First-principles data

POI3 (space group #31) by DD-PBE0 → computed smallest direct gap 4.301 eV
Pb2HfSe4 (space group #139) by SCAN → computed smallest direct gap 0.649 eV
CaSnO3 (space group R-3), -1.5% biaxial strain in the (0001) plane by GGA-PBEsol → computed smallest direct gap 3.500 eV
C8H8BrNO2 (space group P21), at 4 GPa by HSE06+D3(BJ) → computed smallest direct gap 3.494 eV
Ga2Te5 (digallium pentatelluride) (space group #36) by N12 → computed smallest direct gap 0.839 eV [experimental value: Ga2Te5 (I4/m): smallest direct gap = 1.36 eV (film, optical absorption corrected for scattering)]
UCd2O5 (space group #15), (001)-plane biaxial strain: +1% by r²SCAN → computed smallest direct gap 2.226 eV
ZnCd4S4Se (space group P1), -1.5% uniaxial strain along [010], other dimensions held by HSE → computed smallest direct gap 2.141 eV, energy relative to the unstrained cell 2.057 meV/atom, uniaxial stress, positive in tension -1.416 GPa
MgSbF5 (space group #71) by v2-sregTM → computed smallest direct gap 3.167 eV